DFT results

We ran DFT (PBE) on HfZr5Ti4Si6 (No. 38) (+1% biaxial strain in the (001) plane) and found that its density of states within about 0.4 eV of the Fermi energy is 0.619 states/eV per atom, its strain energy per atom is 2.554 meV atom⁻¹ and its half-trace of the in-plane stress tensor (compression negative) is 2.720 GPa. We ran DFT (PBE) on Mg2CdZn2O5 (No. 160) (-1% uniaxial strain along [11-20]) and found that its conduction-band effective mass is 0.22 mₑ. We ran DFT (PBE) on delafossite CuAlO2 (No. 166) and found that its computed min. direct gap is 2.716 eV. When GaAlNAs (No. 156) is calculated with DFT (PBEsol), the V/N is 16.1 Å3/atom. When fct CoPt is calculated with r2SCAN meta-GGA (remark: doubtful: it includes the strain energy of another functional's geometry), the enthalpy of formation is -0.14 eV atom⁻¹. We ran DFT (PBEsol) on HfZr2Ni3Al3 (Amm2) and found that its V/N is 15.5 Å3/atom. When Ag2MnAlF7 (No. 46) is calculated with PBE+U, the magnetic moment per atom is 0.00 μB per atom. When CaMg2Sb2 (No. 164) is calculated with MS2, the V/N is 28.4 Å3/atom. As measured, it has a volume of 28.51 Å³/atom (diffraction). When Fe2PtPd (No. 123) (-3% biaxial strain in the (100) plane, other dimensions held) is calculated with DFT (PBE), the magnetic moment per atom is 1.59 μB per atom. We ran PET-OMAD-S (machine-learned potential) on ordered GaP0.5Sb0.5 (No. 115) (on the lattice of Ga2AsSb) and found that its C44 is 40.68 GPa, its Poisson's ratio (Voigt–Reuss–Hill average) is 0.200, its longitudinal acoustic velocity (polycrystalline average) is 4.328 km s⁻¹, its polycrystalline transverse sound velocity is 2.650 km s⁻¹ and its θD^el is 295.7 K. We ran DFT (PBE) on TaWAl10 (No. 149) (+1.2% uniaxial strain along [11-20]) and found that its strain energy per atom is 1.300 meV atom⁻¹ and its σ (uniaxial, tension positive) is 2.185 GPa. We ran PBEsol+U on LiLaV2O7 (I-4m2) (+3% uniaxial strain along [110]) and found that its conduction-band effective mass is 0.51 mₑ. We ran DFT-LDA on ε-GaSe and found that its computed min. direct gap is 0.579 eV. Experimentally, it has a smallest direct gap of 2.13 eV (ε, single crystal, 4.2 K, magneto-optical absorption). When HgNi2P2O8 (No. 70) is calculated with PBE+U, the lattice parameter along the a axis is 6.849 Å, the b is 12.01 Å and the lattice constant c is 15.63 Å. We ran DFT (PBEsol) on Y2O2Se (No. 164) and found that its mass density is 5.686 g cm⁻³, its average nearest-neighbour interatomic distance is 2.399 Å, its lattice parameter along the a axis is 3.798 Å, its lattice constant c is 6.750 Å and its average nearest-neighbor distance at the 4-coordinate Y site is 2.264 Å. When MgZn2O3 (No. 156) (at 6 GPa) is calculated with DFT (PBE), the computed bandgap energy is 1.38 eV. As measured, MgZn2O3 (alloy, P63mc) has a band gap of 3.99 eV (film, optical transmission).